Simulation summary

formula	symmetry	case	theory	result	measured
hexagonal ordered GaTe₀.₅Se₀.₅	P6̄m2	-	PET-OMat-S+D3(BJ) (machine-learned potential)	elastic stiffness coefficient c44 9.13 GPa	-
tetragonal CuCsClI	P4/mmm	-	PET-OMAD-S (machine-learned potential)	elastic stiffness coefficient c44 3.34 GPa; Poisson's ratio from the Hill-averaged bulk and shear moduli 0.326	-
L12 Ni₃Fe	-	-	GGA-PBE	elastic stiffness coefficient c44 131.5 GPa; maximum spin magnetic moment on a single atom 2.911 μ_B	C44 = 123 GPa (rectangular parallelepiped resonance), ordered moment = 2.97 μB (for Fe, neutron diffraction)
tetragonal lithium aluminum telluride	I4̄2d	-	PET-OMat-S (machine-learned potential)	elastic stiffness coefficient c44 19.94 GPa; Poisson's ratio from the Hill-averaged bulk and shear moduli 0.294; polycrystalline longitudinal sound velocity 3.421 km s⁻¹; aggregate shear-wave velocity V_S 1.848 km s⁻¹; θ_D from elastic constants 196.2 K	-
gold	-	-	r²SCAN	elastic stiffness coefficient c44 26.06 GPa	C44 = 42.3 GPa
trigonal B₂NP	P3m1	-	PET-OMAD-S (machine-learned potential)	elastic stiffness coefficient c44 157.3 GPa	-
rhombohedral Al₂NP	R3m	-	PET-MAD-S 1.6 (machine-learned potential)	elastic stiffness coefficient c44 61.95 GPa	-
tetragonal YInN₂	P4/mmm	-	PET-MAD-S 1.6 (machine-learned potential)	elastic stiffness coefficient c44 105.0 GPa	-
Mg2InAl3O8	R-3m	-	SevenNet-l3i5 (machine-learned potential)	elastic stiffness coefficient c44 70.38 GPa	-
trigonal Hg₆Se₅Te	P3m1	-	SevenNet-0 (machine-learned potential)	elastic stiffness coefficient c44 7.59 GPa; Poisson's ratio from the Hill-averaged bulk and shear moduli 0.408; polycrystalline longitudinal sound velocity 2.593 km s⁻¹; aggregate shear-wave velocity V_S 1.020 km s⁻¹; θ_D from elastic constants 108.5 K	-
rhombohedral ordered InAs₀.₈Sb₀.₂	R3m	-	MACE-MPA-0+D3(BJ) (machine-learned potential)	elastic stiffness coefficient c44 15.65 GPa	-
tetragonal ordered HgSe₀.₅S₀.₅	P4̄m2	lattice parameters set to Cd₂SeS values	GGA-PBEsol	elastic stiffness coefficient c44 15.50 GPa; Poisson's ratio from the Hill-averaged bulk and shear moduli 0.411; polycrystalline longitudinal sound velocity 3.138 km s⁻¹; aggregate shear-wave velocity V_S 1.220 km s⁻¹; θ_D from elastic constants 138.2 K	-
BCT-zinc oxide	-	-	rigid-ion Morse (force field)	elastic stiffness coefficient c44 34.83 GPa; Poisson's ratio from the Hill-averaged bulk and shear moduli 0.401; polycrystalline longitudinal sound velocity 5.631 km s⁻¹; aggregate shear-wave velocity V_S 2.285 km s⁻¹; θ_D from elastic constants 335.1 K	ZnO (P63mc): Poisson's ratio = 0.345 (isotropic average of measured elastic constants); ZnO (hexagonal, point group 6mm, P63mc): longitudinal speed of sound = 6.4 km/s (single crystal, extensional mode); ZnO (wurtzite, P63mc): transverse speed of sound = 2.857 km/s (single crystal, 298 K, Hill average from single-crystal constants, ultrasonic pulse), Debye temperature = 416 K (calorimetric, low-temperature limit)
Yb2SO	P4/mmm	-	MACE-MPA-0+D3(BJ) (machine-learned potential)	elastic stiffness coefficient c44 23.12 GPa; Poisson's ratio from the Hill-averaged bulk and shear moduli 0.310; polycrystalline longitudinal sound velocity 4.256 km s⁻¹; aggregate shear-wave velocity V_S 2.233 km s⁻¹; θ_D from elastic constants 286.8 K	-
rhombohedral HfTi₃C₃N	R3m	-	GFN1-xTB (tight binding)	elastic stiffness coefficient c44 120.8 GPa	-
rhombohedral ordered CuS₀.₈Se₀.₂	R3m	-	PET-MAD-S 1.6 (machine-learned potential)	elastic stiffness coefficient c44 19.33 GPa	-